Computed values

## Y$_6$AlGaN$_2$ in Fm$\bar{3}$m, under +4.5% shear between [110] and [001]
LDA results
calculated bandgap energy: 0.00 eV

## zinc-blende Si$_{0.5}$Ge$_{0.5}$
LDA+SOC results
calculated bandgap energy: 0.41 eV
expt.: Si0.5Ge0.5 (alloy, amorphous): optical gap = 1.43 eV (film, hydrogenated a-Si,Ge:H, about 50 at.% Ge, magnetron sputtered, Tauc plot)

## germania in P1
HISS results
calculated bandgap energy: 6.93 eV
expt.: GeO2 (rutile, P42/mnm): band gap = 4.68 eV (10 K, optical absorption)

## MgPbCdCuTe$_4$ in P2/m
LDA results
calculated bandgap energy: 0.00 eV

## rhombohedral ordered In0.25Ga0.25Al0.5N in No. 166, at 5 GPa
DD-RSH-CAM results
calculated bandgap energy: 4.11 eV

## MgZn3Hg2S5Se in Cm
WC results
calculated bandgap energy: 0.51 eV

## PbC$_2$Si$_5$ in Cm
r²SCAN results
calculated bandgap energy: 0.00 eV

## ordered Ba$_{0.25}$Sr$_{0.75}$O in Cmmm
DD-r2SCANH results
calculated bandgap energy: 5.19 eV

## molybdenum ditelluride in P$\bar{6}$m2, (0001) biaxial strain, ε = +2%
HSE06 results
calculated bandgap energy: 1.29 eV
expt.: unstrained MoTe2 (2H): band gap = 1.0 eV (indirect)

## Cd8S6SeTe in R3m, +2% uniaxial strain along [0001]
r2SCAN+D3(BJ)-ATM+SOC results
calculated bandgap energy: 0.00 eV

## KRbMg$_3$GeP$_4$ in P2, +1.2% strain applied along the [001] axis
MGGAC results
calculated bandgap energy: 1.70 eV

## Y$_2$SeSCl$_2$ in Pmm2
rVV10 results
calculated bandgap energy: 2.42 eV

## Ba$_3$SrHf$_4$O$_{12}$ in Amm2, (001) biaxial strain, ε = +1.2%
PBEsol results
calculated bandgap energy: 3.70 eV

## SrAuZn$_2$Ga in Imm2
HSE12+SOC results
calculated bandgap energy: 0.00 eV

## LaRuGeSi$_2$ in Fmm2
PBEsol+DMFT results
calculated bandgap energy: 0.00 eV

## K$_2$InBiCl$_6$ in R3, under +2.25% shear between [11$\bar{2}$0] and [0001]
BEEF-vdW results
calculated bandgap energy: 2.89 eV

## HgGeS in P3m1, +2.4% biaxial strain in the (0001) plane, other dimensions held
HSE06 results
calculated bandgap energy: 1.11 eV

## Lu$_2$Mn$_3$NiGe$_4$ in C222
r²SCAN results
calculated bandgap energy: 0.00 eV

## AgGaSnS4 in I-4
r2SCAN+SOC results
calculated bandgap energy: 1.86 eV

## magnesium fluorosilicate in R$\bar{3}$
HSE06 results
calculated bandgap energy: 10.13 eV

## Cd3In3P3Se2S in Cm
HSE06 results
calculated bandgap energy: 1.42 eV

## RbMgBi in P4/nmm, (110) biaxial strain, ε = -2.25%
B1WC results
calculated bandgap energy: 1.21 eV

## Sc3ZnS in Pm-3m
HSE06 results
calculated bandgap energy: 0.00 eV

## half-Heusler yttrium platinum antimonide, -2.25% strain applied along the [111] axis
HSE06 results
calculated bandgap energy: 0.71 eV
expt.: unstrained YPtSb (F-43m): band gap = 0.16 eV (high-temperature resistivity)

## KAu in Fm-3m
ωB97X results
calculated bandgap energy: 6.15 eV

## Hf2AuAg3 in P4mm
HSEsol results
calculated bandgap energy: 0.00 eV

## orthorhombic Hg4SSeTe2 in Amm2, No. 38
OFR2 results
calculated bandgap energy: 0.00 eV

## ordered PbGe$_{0.25}$Sn$_{0.75}$ in Amm2
HISS+SOC results
calculated bandgap energy: 0.00 eV

## ordered ScSi$_{0.5}$Ge$_{0.5}$ in Pm
HSE06 results
calculated bandgap energy: 0.00 eV

## lithium aluminum disulfide in P3m1
r2SCAN+D4 results
calculated bandgap energy: 3.32 eV

## Ca$_2$VI$_6$ in P$\bar{3}$1m
r2SCAN+D3(BJ)-ATM results
calculated bandgap energy: 2.35 eV

## Hf$_4$ON in Cmmm, at the lattice parameters of Hf$_4$CN
rSCAN results
calculated bandgap energy: 0.00 eV